DFT results

| crystal | symmetry | case | measured | functional | remark | result |
|---|---|---|---|---|---|---|
| SrV2C2 | P4mm | no spin | - | GGA-PBEsol | - | DOS within ~0.4 eV of EF 0.735 states/eV per atom |
| CuAu-ordered GaAlAs2 | P-4m2 | - | - | GW (G0W0 from LDA) | - | theoretical minimum direct energy gap 1.273 eV |
| Co3Si2 | P-6m2, No. 187 | - | - | AM05 | - | formation energy from the elements -0.44 eV/atom |
| ordered Co2Hf0.5Zr0.5Si2 | C2/m, No. 12 | -1% [100] uniaxial strain | - | GGA-PBE | - | DOS within ~0.2 eV of EF 0.524 states/eV per atom |
| Pt2Ge | P63/mmc, No. 194 | fixed Ni2Ge cell | - | TPSS | - | theoretical energy band gap 0.00 eV |
| Mg4YNbO8 | I-4, No. 82 | - | - | DFT-LDA | - | directional harmonic mean hole mass ⟨1/mh*⟩⁻¹ 3.711 m_0 |
| ordered AlAs0.5Sb0.5 | P-4m2, No. 115 | - | - | HSE | - | theoretical energy band gap 1.39 eV |
| HCl | I4mm, No. 107 | pressure: 4 GPa | HCl (Cmc21) at ambient pressure: volume 19.77 Å³/atom (diffraction) | DFT-LDA | - | average volume per atom 13.3 Å³ per atom |
| ordered In0.4Al0.6As | C2, No. 5 | - | - | HSE06@PBE | - | theoretical minimum direct energy gap 1.476 eV |
| ScBN2 | R3m, No. 160 | - | - | r²SCAN | - | formation energy from the elements -0.79 eV/atom |
| Sn2SeCTe5 | P3m1, No. 156 | - | - | rVV10 | - | average volume per atom 29.4 Å³ per atom |
| Ni3Ir | Pmm2, No. 25 | - | - | SevenNet-0 (machine-learned potential) | - | VRH shear modulus G 70.43 GPa; isotropic Young's modulus in the Voigt–Reuss–Hill (VRH) scheme 192.8 GPa; Poisson's ratio (Voigt–Reuss–Hill average) 0.369; isotropic aggregate VP 5.134 km s⁻¹; polycrystalline transverse sound velocity 2.341 km s⁻¹; Debye characteristic temperature from elastic data 344.1 K |
| InN | F-43m | +1.5% uniaxial strain along [110] | - | GFN1-xTB (tight binding) | - | strain-induced change in total energy 1.041 meV per atom; uniaxial stress σ (positive in tension) 1.289 GPa |
| SrZn2N2 | P2/m, No. 10 | -1.6% [100] uniaxial strain | - | LAK | - | DOS within ~0.2 eV of EF 0.148 states/eV per atom |
| NaLaZr2O6 | Imm2, No. 44 | +2% [010] uniaxial strain | - | GGA-PBEsol | - | theoretical minimum direct energy gap 3.876 eV |
| ordered Hf0.5Ti0.5Ta0.5Nb0.5O4 | Cmm2, No. 35 | - | - | GGA-PBE | - | net magnetization 0.16 μB per atom |
| TaSbO5 | I4mm, No. 107 | - | - | PW91 | - | average volume per atom 19.2 Å³ per atom |
| Cs2PbPBr | Cmmm, No. 65 | - | - | GGA-PBE | - | average volume per atom 45.4 Å³ per atom |
| Mg2InAl3O8 | Cm | - | - | GGA-PBEsol | - | average electron effective mass 0.33 m_0 |
| zinc-blende AlN | - | pressure: 3 GPa | AlN (P63mc) at ambient pressure: volume 10.43 Å³/atom (diffraction) | vdW-DF-C09 | - | average volume per atom 10.5 Å³ per atom |
| KLuFe6O8 | R-3, No. 148 | - | - | PBE+U | - | average volume per atom 12.3 Å³ per atom |
| LaYSc2O6 | P-3m1 | - | - | DFT-LDA | - | crystal density 5.014 g/cm^3; average distance from each atom to its closest neighbor 2.087 angstrom; unit-cell parameter a 3.620 angstrom; lattice parameter c 12.07 angstrom; mean distance between the scandium site and the 2 closest atoms 2.012 angstrom |
| CaB6 | Pm-3m, No. 221 | -0.75% [001] uniaxial strain | - | DFT-LDA | - | strain-induced change in total energy 0.790 meV per atom; uniaxial stress σ (positive in tension) -3.498 GPa |
| WMo2 | P-3m1, No. 164 | +1.5% [0001] uniaxial strain | - | GGA-PBEsol | without LO-TO splitting | highest optical phonon frequency at Γ 242 cm^-1 |